First-principles data

[r2SCAN meta-GGA] Hf2Ni2Si3 in C2/m: magnetic moment = 0.00 μB per atom
[r2SCAN meta-GGA] (015) CoPd2 surface in Immm: WF = 4.62 eV
[r2SCANh] Ba2LuBiO6 in R-3: magnetic moment = 0.00 μB per atom
[Boltzmann equation in r2SCAN] Rb2TeS in Pnma: average phonon broadening relative to mode frequency at room temperature from the BTE with the r2SCAN functional = 3.66 %
[r2SCAN+rVV10] Ca6Bi3O in Cmc21: mass density = 4.45 g/cm³, formation energy ΔEcp relative to the most competing phases = 160 meV atom⁻¹, cohesion energy = 3.73 eV per atom, N(EF) = 0.31 per eV per atom
[r2SCAN meta-GGA] NaMgAl3 in I-4m2: transport spin polarisation Pt (negative for minority spin) = 0.00 %, minimum plasma frequency over all directions = 3.42 eV, maximum plasma frequency over all directions = 5.99 eV, ρλ = 16.3 10⁻¹⁶ Ω m², minimum ρλ over the transport axes = 12.8 10⁻¹⁶ Ω m², ρ0λ along the worst transport axis = 35.9 10⁻¹⁶ Ω m²
[DFT (PBEsol)] Pr2Rh2Cu in Cmce: modulus of rigidity (G) = 27 GPa, Young's modulus of elasticity = 74 GPa
[r2SCAN meta-GGA] (131) TmCoSi2 surface in Cmcm, no spin: surface formation energy = 1.55 J/m²
[r2SCAN meta-GGA] (010) Ti4V3Mn5 surface in Amm2: WF = 4.05 eV
[r2SCAN+rVV10, harmonic] Ag2CdSiSe4 in I-42m: minimum r2SCAN phonon frequency at cell-doubling zone-boundary points (negative if imaginary) = 1 cm^-1, highest optical phonon frequency at the Gamma point calculated with r2SCAN without LO/TO splitting = 412 cm^-1, lowest Γ-point optical phonon frequency (r2SCAN, negative if imaginary) = 22 cm^-1, centre of gravity of the r²SCAN vibrational density of states = 150 cm^-1, zero-point energy (ZPE) calculated with r2SCAN = 27.8 meV atom⁻¹, r2SCAN ratio of the top to the bottom of the first phonon gap (1 if gapless) = 1.13
[r2SCAN meta-GGA] (210) ScPtAl surface in Pnma: surface formation energy = 1.52 J/m²
[r2SCAN, for the best-conducting or the mean polarisation] Ta5V in Cmmm (remark: above a zero of ε1 at 2.08 eV that is too damped to count): lowest plasmon resonance energy (max-conductivity or avg. polarization) = 21.91 eV
[r2SCAN meta-GGA] NiAs2O4 in P42/mbc: mass density = 4.74 g/cm³, formation energy ΔEcp relative to the most competing phases = -35 meV atom⁻¹, cohesion energy = 4.38 eV per atom
[r2SCAN+rVV10] MgSn2O5 in Cmcm: mass density = 5.50 g/cm³, formation energy ΔEcp relative to the most competing phases = 69 meV atom⁻¹, cohesion energy = 5.03 eV per atom
[phonons at Γ and the response to a field (r2SCAN+rVV10)] LaTeCl in P4/nmm: zero-frequency dielectric constant ε(0) given to AMSET = 16.5, effective phonon energy for polar optical scattering = 23 meV
[r2SCAN meta-GGA] Li3Ni4Cu in Pmna: bulk modulus B0 = 112 GPa
[phonons alone in r2SCAN, at 300 K] hcp ruthenium: conduction-electron mean free path at room temperature calculated with r2SCAN plus any correction for spin-orbit interaction = 8.7 nm, phonon-limited electrical resistivity at room temperature = 6.44 μΩ cm [lab value: resistivity 7.6 μΩ cm (hexagonal, 298 K)]
[Boltzmann equation in PET-MAD, on a structure that the potential relaxed and DFT didn't] sodalite-type tetracalcium trialuminate, temperature: 300: off-diagonal share of the lattice thermal conductivity at room temperature in an MLIP-based BTE calculation = 10.57 %, Γ_4ph/Γ_total of heat-carrying modes (300 K, BTE, ML potential) = 7.5 %, phonon mean free path at 50% cumulative lattice thermal conductivity at room temperature (BTE, machine-learning potential) = 29.5 nm, lattice thermal conductivity κa at room temperature (Boltzmann transport, ML potential) = 5.10 W m⁻¹ K⁻¹, lattice thermal conductivity κb at room temperature from BTE calculations with an ML potential = 5.10 W m⁻¹ K⁻¹, κL along c at room temperature (MLIP-BTE) = 5.10 W m⁻¹ K⁻¹
[r2SCAN meta-GGA] Ba(N3)2 in P21/m, (011) surface: surface formation energy = 0.27 J/m²
[r2SCAN meta-GGA] (11-20) terbium indate surface in P63cm: surface formation energy = 1.02 J/m²
[r2SCAN meta-GGA] strontium arsenate in R-3m: magnetic moment = 0.00 μB per atom
[G0W0 from r2SCAN] Ba3In4O9 in R32: computed G0W0 direct quasiparticle gap = 3.52 eV
[HSE06, of the electrons alone, at long wavelengths] LiTa3O8 in P21/c: birefringence magnitude = 0.065, real part of the refractive index = 2.092
[r2SCAN meta-GGA] rhombohedral Ca3SiO5 in R3m: mass density = 3.09 g/cm³, formation energy ΔEcp relative to the most competing phases = 52 meV atom⁻¹, cohesion energy = 6.04 eV per atom [lab value: density 3.22 g/cm³ (rhombohedral)]
[r2SCAN+rVV10] monoclinic sodium antimony disulfide: volume per atom = 23.6 A^3/atom [lab value: NaSbS2 (P-1): volume 23.95 Å³/atom (diffraction)]
[r2SCAN meta-GGA] AgAuZn2 in Fm-3m: magnetic moment = 0.00 μB per atom
[r2SCAN meta-GGA] (110) MgAg5Zn4 surface in P4/mmm: WF = 4.45 eV
[Boltzmann equation in r2SCAN] zircon-type titanium orthosilicate: proportion of κL due to wave-like phonon tunnelling at room temperature (Boltzmann equation, r2SCAN) = 8.82 %, lattice thermal conductivity anisotropy κ_max/κ_min at room temperature (r2SCAN) = 1.19, κ_lat along the lowest-conductivity axis (T = 300 K, r²SCAN) = 7.95 W m⁻¹ K⁻¹, average frequency-normalised phonon broadening at room temperature at the r2SCAN level = 2.0 %, average lattice thermal conductivity at room temperature from the Boltzmann transport equation with r2SCAN = 8.94 W m⁻¹ K⁻¹
[r2SCAN+U] LiSrWF8 in I-4: computed band-gap energy = 3.38 eV
[G0W0 from r2SCAN] Sr2PdO3 in Immm: electron energy at the onset of rapid impact ionization from G0W0 = 9.96 eV, computed G₀W₀ bandgap Eg entering the impact ionisation rates = 2.17 eV, one-shot GW lifetime of electrons 15 eV above the bottom of the conduction band = 1.27 fs
[r2SCAN meta-GGA] K3NO4 in Pnma, (011) surface: surface formation energy = 0.33 J/m²
[r2SCAN meta-GGA] LiTi4N4 in I4/m: modulus of rigidity (G) = 134 GPa, Young's modulus of elasticity = 325 GPa